Formula  Space group  System  Method  Remark  Result  experiment
CaSn2Te3  Immm  on the lattice of CaPb2Te3  HLE17  -  computed minimum direct band gap 1.237 eV  -
Al3In5P4Sb4  R3m  -  HISS+SOC  -  computed minimum direct band gap 0.158 eV  -
BiOTe  I4/mmm  on the lattice of BiSeO  hybrid DFT (HSE06)  doubtful  computed minimum direct band gap 1.002 eV  -
MgO8Sc4Zn  R3m  on the lattice of MgZnGa4O8  hybrid DFT (HSE06)  -  computed minimum direct band gap 5.715 eV  -
La6MoO12  R-3  +1.5% biaxial strain in the (10-10) plane, other dimensions held  r2SCAN+D3(BJ)  -  computed minimum direct band gap 2.828 eV  -
BrI7O2Te2  P1  -  hybrid DFT (HSE06)  -  computed minimum direct band gap 2.146 eV  -
Ba4GeS4Se4Si  Pm  +1.5% uniaxial strain along [010]  PBEsol+D3  -  computed minimum direct band gap 2.077 eV  -
Zr2TiSiO8  Imm2  -  DFT (LDA)  -  computed minimum direct band gap 2.316 eV  -
α-quartz O2Si  P3221  -1% biaxial strain in the (0001) plane  DD-PBE0  -  computed minimum direct band gap 10.66 eV  unstrained O2Si (P42/mnm): optical gap 8.75 eV (single crystal, 290 K, optical absorption threshold)
Al2AsBP2  P3m1  -0.5% biaxial strain in the (10-10) plane  hybrid DFT (HSE06)  -  computed minimum direct band gap 2.066 eV  -
N2PRb  Fd-3m  -  TASK  -  computed minimum direct band gap 4.593 eV  -
4H-SnS2  P63mc  -  HSE06+D3(BJ)  -  computed minimum direct band gap 2.384 eV  SnS2 (CdI2 type, P-3m1): smallest direct gap 2.88 eV (single crystal, forbidden direct transitions, optical absorption)
Se2SnZn  R3m  at 1 GPa  hybrid DFT (HSE06)  -  computed minimum direct band gap 1.038 eV  -
HgSe4SiTl2  I-42m  -1.5% biaxial strain in the (100) plane  MN12-SX  -  computed minimum direct band gap 1.818 eV  -
F2O6P2Te  P-3  -0.5% biaxial strain in the (0001) plane  r2SCANh  -  computed minimum direct band gap 5.076 eV  -
CdSe2Sn2Te  P3m1  +3% biaxial strain in the (0001) plane, other dimensions held  DFT-PBEsol  doubtful: the gap is so narrow that the bands may be crossed or inverted  computed minimum direct band gap 0.287 eV  -
Al2AsIn2PSb2  Cm  -0.5% uniaxial strain along [100]  hybrid DFT (HSE06)  -  computed minimum direct band gap 0.434 eV; strain energy 0.221 meV per atom; stress along the uniaxial loading direction (positive for tension) -0.503 GPa  -
KRbSb2Zn2  P-3m1  -  hybrid DFT (HSE06)  -  computed minimum direct band gap 1.334 eV  -
GeO4Sr2  I4/mmm  +2% biaxial strain in the (001) plane  hybrid DFT (HSE06)  -  computed minimum direct band gap 4.846 eV  -
BrTeTl3  C2/m  -1.5% biaxial strain in the (100) plane  HSEsol  -  computed minimum direct band gap 1.297 eV  -
C4Si3Ti  P-4m2  at 4 GPa  DFT (r2SCAN)  -  computed minimum direct band gap 1.631 eV  -
Ga3B4P7  R3m  on the lattice of Ga3B4As7  hybrid DFT (HSE06)  -  computed minimum direct band gap 1.604 eV  -
TiAs2S6  R3  +1.5% biaxial strain in the (0001) plane  r2SCANh+SOC  -  computed minimum direct band gap 2.268 eV  -
Mg5S4Te  I-4m2  +0.75% biaxial strain in the (001) plane  hybrid DFT (HSE06)  -  computed minimum direct band gap 2.885 eV; strain energy 0.376 meV per atom; average in-plane normal stress (+ tensile, − compressive) 0.332 GPa  -